AgSeO4 [P-1, no. 2] (fixed AgSO4 cell) was studied in AM05, where its density of states within about 0.4 eV of the Fermi level equals 0.347 states/eV per atom.
In experiments on Sr3PbO (Pm-3m), the volume is 27.32 Å³/atom (diffraction). Within hybrid DFT (HSE06), antiperovskite Sr3PbO [Pm-3m, no. 221] is found to have a volume of 27.8 Å³/atom.
Rb2LiIrI6 [P-3m1, no. 164] (1 GPa) was studied in OFR2, where its calculated smallest direct gap equals 1.416 eV.
Within DFT (PBEsol), Nb6C2ON3 [Cm] is found to have a lowest optical phonon at the zone centre (negative if imaginary) of 182.7 cm⁻¹.
Within PET-OMat-S (machine-learned potential), TiGa2 [Cmmm, no. 65] (remark: doubtful: the cells may differ in a second way, such as a distortion that only some of them made, so their differences needn't come from the stated change) is found to have a volume of 16.0 Å³/atom.
Within DFT (r2SCAN), Sr3CaAg8 [Cm] is found to have a density of states within about 0.4 eV of the Fermi level of 0.364 states/eV per atom, a highest zone-centre vibration of the computed cell of 153.8 cm⁻¹ and an energy of mixing from CaAg2 and SrAg2 in the Imma structure of 4.605 meV/atom.
Within PBEsol+DMFT, NiAs-type RhBi is found to have a largest lasting moment of a d shell in the paramagnet of 0.054 μB, a largest instantaneous moment of a d shell of 1.139 μB and a mass enhancement of the quasiparticles of 1.092.
As measured, unstrained GeO2 (rutile, P42/mnm) has a band gap of 4.68 eV. Within TASK, alpha-PbO2-type GeO2 [Pbcn] (+1.5% biaxial strain in the (001) plane) is found to have a calculated band gap of 3.29 eV.
La2InCd [P4/mmm, no. 123] was studied in TM, where its density of states within about 0.2 eV of the Fermi level equals 1.094 states/eV per atom and its mean Fermi velocity equals 2.524 10⁵ m/s.
In3AlN2P2 [Amm2, no. 38] was studied in MS1, where its formation energy equals -0.10 eV/atom.
SrZn2F6 [P-31m, no. 162] was studied in hybrid DFT (HSE06), where its calculated smallest direct gap equals 7.359 eV.
Within DFT (r2SCAN), Ba2Y2Ag2SeS5 [Cm, no. 8] is found to have a formation energy of -1.89 eV/atom.
Zn2Ni3In [R-3m, no. 166] was studied in DFT (r2SCAN), where its resistivity times mean free path, ρλ (along c) equals 7.519 10⁻¹⁶ Ω m².
As measured, unstrained SnS2 (hexagonal, P-3m1) has a band gap of 2.3 eV. Within WC, SnS2 [Fd-3m, no. 227] ([001] axis strained uniaxially by -1.2%) is found to have a calculated band gap of 1.14 eV.
Within AM05, super-Cmcm InSb ([100] axis strained uniaxially by +1.2%) is found to have a density of states within about 0.4 eV of the Fermi level of 0.385 states/eV per atom.
PtNiGe2Si2 [R-3m, no. 166] was studied in MACE-MPA-0 (machine-learned potential) (remark: without LO-TO splitting), where its highest zone-center phonon equals 263 cm-1.
Within r2SCAN-L, LiYPtSi [F-43m, no. 216] is found to have a calculated band gap of 0.97 eV.
Within PET-MAD-S 1.6 (machine-learned potential), B5P2As2Sb [R3m, no. 160] is found to have a volume of 13.7 Å³/atom.
TaRuCoZn [F-43m] was studied in PET-OMat-S (machine-learned potential), where its longitudinal speed of sound in a polycrystal equals 5.223 km/s, its transverse speed of sound in a polycrystal equals 2.719 km/s and its elastic Debye temperature equals 376.3 K.
Within MACE-MPA-0 (machine-learned potential), InGaS3 [P6_3/mmc, no. 194] is found to have an elastic constant C44 of 33.15 GPa, a Poisson's ratio (Hill average) of 0.343, a longitudinal speed of sound in a polycrystal of 5.169 km/s, a transverse speed of sound in a polycrystal of 2.527 km/s and an elastic Debye temperature of 303.9 K.
When unstrained Na (Im-3m) is measured, the volume is 39.49 Å³/atom (293 K, diffraction). Na [Im-3m] (-2.25% biaxial strain in the (111) plane) was studied in MACE-MPA-0 (machine-learned potential), where its volume equals 35.4 Å³/atom.
Within DFT (r2SCAN), VFe3 [Pm-3m, no. 221] (+1% axial strain along [111] at fixed cross-section) (remark: doubtful) is found to have a lowest optical phonon at the zone centre (negative if imaginary) of 171.0 cm⁻¹.
Zr3S3Se2Te [Cm] was studied in rVV10, where its bulk modulus equals 33 GPa.
As measured, MnS2 (Pa-3) has a volume of 18.76 Å³/atom (diffraction). MnS2 [P-3m1] was studied in r2SCAN+rVV10, where its volume equals 18.3 Å³/atom.